First-principles data

Tl2Hf2MnF14 in C2/m, monoclinic | PBE+U | magnetic moment per atom 0.3 μB/atom
Mn4N in Pm-3m | PBEsol (remark: doubtful) | volume per atom 10 Å3/atom [experiment: volume 11.57 Å³/atom (diffraction)]
CrTiCN in Cm, monoclinic, under biaxial strain of +2.4% in the (001) plane | LDA | magnetic moment per atom 0.0 μB/atom
Ge5SiP6, two-dimensional structure, +4.8% equibiaxial in-plane strain | PET-OMAD-S (machine-learned potential) | ΔE vs. the undeformed cell 38.60 meV/atom | average in-plane stress σ_2D (+ tensile, − compressive) 3.700 N/m
TaSn in P6_3/mmc, hexagonal | SCAN | electronic density of states near the Fermi level (within about 0.2 eV) 1.109 states/eV per atom | mean magnitude of the group velocity on the Fermi surface 3.089 10⁵ m/s
hexagonal diamond Si in P63/mmc, +1% uniaxial strain along [1-100], other dimensions held | PET-OMat-S (machine-learned potential) | ΔE vs. the undeformed cell 1.221 meV/atom | applied uniaxial stress (σ > 0 for tension) 1.855 GPa
Ti3MoSi8 in C222, orthorhombic, under biaxial strain of -1% in the (001) plane | PBEsol | volume per atom 13 Å3/atom
FeZrO3 in R3c | PBE | magnetic moment per atom 0.0 μB/atom